Simulation summary

Within DFT (PBE), a GaAl<sub>3</sub>PAs<sub>3</sub>(11-20) slab (space group R3m, rhombohedral) (6.0 Å film) is found to have an electron affinity (EA) of 4.99 eV. Within DFT (PBE), BaPbBiSbS6 (space group Cm) is found to have a volumetric mass density of 5.320 g cm⁻³, an average nearest-neighbor distance of 2.659 angstrom, a lattice constant a of 12.25 angstrom, a b-axis lattice constant of 7.184 angstrom, a unit-cell parameter c of 7.410 angstrom and a lattice angle β of the conventional cell of 123.9 °. Within rVV10, NbW2 (space group P-3m1) (remark: doubtful: it includes the strain energy of another functional's geometry) is found to have a formation energy from the elements of -0.01 eV atom⁻¹. Within DFT (PBEsol), AlIn<sub>3</sub>Ga<sub>2</sub>P<sub>2</sub>Sb<sub>4</sub> (space group C2, monoclinic) is found to have a formation energy from the elements of -0.13 eV atom⁻¹. NaKTeO3 (space group P3, #143) was studied in r2SCAN meta-GGA (remark: doubtful: the cell and its end members may not have kept one structure), where its formation energy referenced to the P-3 phases of K<sub>2</sub>TeO<sub>3</sub> and Na<sub>2</sub>TeO<sub>3</sub> equals 24.07 meV/atom. Within DFT-LDA, HfPtSe<sub>4</sub> (space group C2/m, monoclinic) (remark: doubtful: it includes the strain energy of another functional's geometry) is found to have a formation energy from the elements of -0.81 eV atom⁻¹. PtSeS (space group P2<sub>1</sub>/c, monoclinic) was studied in DFT (PBE) (remark: doubtful: it relaxed to a cell whose proportions differ from the given one's by over 8%), where its atomic volume equals 24.2 Å³ per atom. GaAl<sub>3</sub>Sb<sub>2</sub>As<sub>2</sub> (space group Amm2, orthorhombic) was studied in r²SCAN+D3(BJ) (remark: doubtful), where its effective mass of electrons equals 0.17 m₀. Within DFT-LDA, substitutional Cl on the C site (next to 6 Zr) in Zr<sub>3</sub>TiC<sub>4</sub> (space group Pm-3m, cubic) (1 in 16) (remark: doubtful: it includes the strain energy of another functional's geometry) is found to have a substitutional energy of -0.09 eV. a Nb<sub>2</sub>CN(11-20) slab (space group P-6m2, hexagonal) (7.4 Å film) was studied in PET-OMAD-S (machine-learned potential), where its surface energy per unit area equals 2.74 J m-2. an Ir<sub>3</sub>Pt(0001) slab (space group P6<sub>3</sub>/mmc, hexagonal) (6.7 Å film) was studied in PET-MAD-S 1.6 (machine-learned potential), where its surface energy per unit area equals 2.19 J m-2. Within DFT-LDA, the neutral N vacancy (site 2 of 8) in GeSi<sub>2</sub>N<sub>4</sub> (space group Pm, monoclinic) (28-atom cell, from the pure elements) is found to have an E<sub>form</sub> of 4.71 eV. C substituting for N (site 1 of 2) in β-Si3N4 (space group P63/m) (1 in 16) was studied in LAK, where its cell spin magnetic moment equals 1 Bohr magnetons and its largest on-site spin moment equals 0.398 Bohr magnetons. Within DFT (PBE), Nb substituting for Mo (site 2 of 2) in MoN (space group P63/mmc) (1 in 16) is found to have a D(E) averaged from about 0.4 eV below to about 0.4 eV above E<sub>F</sub> of 0.430 states/eV per atom. Within DFT (PBE), a Fe<sub>3</sub>CoPtNi(010) slab (space group Amm2, orthorhombic) (7.4 Å film) is found to have a magnetic moment of 1.88 Bohr magnetons per atom. Within DFT (PBEsol), a BaNiS<sub>2</sub>(100) slab (space group P4/nmm, tetragonal) (4.3 Å film) is found to have a work function Φ of 4.02 eV. Within HSE06 hybrid DFT, YAl<sub>5</sub>N<sub>6</sub> (space group P3m1, trigonal) is found to have a theoretical width of the largest electronic gap close to E<sub>F</sub> of 3.674 eV and a theoretical highest occupied to lowest unoccupied eigenvalue gap of 3.674 eV. a RuCoSi<sub>2</sub>Sb<sub>2</sub>(11-20) slab (space group R3m, rhombohedral) (4.2 Å film) was studied in DFT (PBEsol), where its average nearest-neighbor distance equals 2.334 angstrom, its slab thickness between the outermost nuclei equals 3.384 angstrom and its minimum atomic pair distance r<sub>min</sub> equals 2.133 angstrom. GeSn<sub>3</sub>Si<sub>2</sub>N<sub>8</sub> (space group Pm, monoclinic) was studied in DFT (PBE), where its atomic volume equals 14.1 Å³ per atom. an α-NaS(10-10) slab (space group P-62m, hexagonal) (17.6 Å film) was studied in DFT (PBEsol), where its surface energy per unit area equals 0.48 J m-2. The (001) surface of FeCo2Se4 (space group C2/m) (16.1 Å film) was studied in DFT (PBE), where its D(E) averaged from about 0.2 eV below to about 0.2 eV above E<sub>F</sub> equals 0.780 states/eV per atom, its spin polarization around the Fermi energy equals -17.52 % and its largest on-site spin moment equals 2.352 Bohr magnetons. The neutral Ni vacancy in C15 CaNi<sub>2</sub> (24-atom cell, Ca-rich) was studied in DFT (PBEsol), where its E<sub>form</sub> equals 1.19 eV. In experiments on VO2 (P42/mnm), the volume is 9.77 Å³/atom (diffraction). VO<sub>2</sub>(R) was studied in DFT (PBE), where its atomic volume equals 9.9 Å³ per atom. Within optB88-vdW, fluorite-type LuH<sub>2</sub> (space group Fm-3m, cubic) is found to have a D(E) averaged from about 0.4 eV below to about 0.4 eV above E<sub>F</sub> of 0.198 states/eV per atom. Within r2SCAN meta-GGA, B substituting for C (next to 3 Nb and 3 Ta) in Hf2Ta2NbC5 (space group R-3m) (20% B) is found to have a lattice constant a of 3.223 angstrom, a unit-cell parameter c of 39.48 angstrom, a doped-site bond distance d<sub>avg</sub>, averaged over the 6 nearest neighbours of 2.282 angstrom and a ΔV<sub>atom</sub>/V<sub>atom</sub> of 1.675 %. Within DFT (PBEsol), Fe<sub>3</sub>Co<sub>5</sub> (space group Amm2, orthorhombic) is found to have a lattice constant a of 4.095 angstrom, a b-axis lattice constant of 4.907 angstrom, a unit-cell parameter c of 8.524 angstrom, a volumetric mass density of 8.963 g cm⁻³, an average nearest-neighbor distance of 2.435 angstrom and an average distance from Co to its 12 nearest neighbors of 2.473 angstrom. A neutral Sn-on-Se antisite (next to 3 Sn) in SnPtSe4 (space group P-3m1) (24-atom cell, from the pure elements) was studied in MACE-MPA-0 (machine-learned potential) (remark: doubtful: it includes the strain energy of another functional's geometry), where its E<sub>form</sub> equals 1.00 eV. a CoAg(10-10) slab (space group R-3m, rhombohedral) (5.4 Å film) was studied in DFT (PBEsol), where its work function Φ equals 4.57 eV. an Ag<sub>3</sub>In<sub>2</sub>BiO<sub>6</sub>(010) slab (space group C2/m, monoclinic) (10.2 Å film) was studied in MACE-MPA-0+D3(BJ) (machine-learned potential), where its surface energy per unit area equals 0.94 J m-2. BiRuO<sub>3</sub> (space group R3c, rhombohedral) was studied in SevenNet-0 (machine-learned potential) (remark: doubtful: it relaxed to a cell whose proportions differ from the given one's by over 8%), where its elastic stiffness coefficient c<sub>44</sub> equals 35.06 GPa, its Poisson's ratio (Hill) equals 0.393, its aggregate compressional wave velocity V<sub>P</sub> equals 4.075 km/s, its transverse wave speed c<sub>T</sub> in a polycrystalline solid equals 1.709 km/s and its θ<sub>D</sub> from elastic constants equals 244.3 K. YScO3 (space group Pnma) was studied in SevenNet-0 (machine-learned potential), where its formation energy from the elements equals -3.57 eV atom⁻¹. Within vdW-DF-cx, substitutional Si on the Ga site in fluorite-type PtGa<sub>2</sub> (1 in 16) (remark: doubtful: it includes the strain energy of another functional's geometry) is found to have a substitutional energy of 0.05 eV.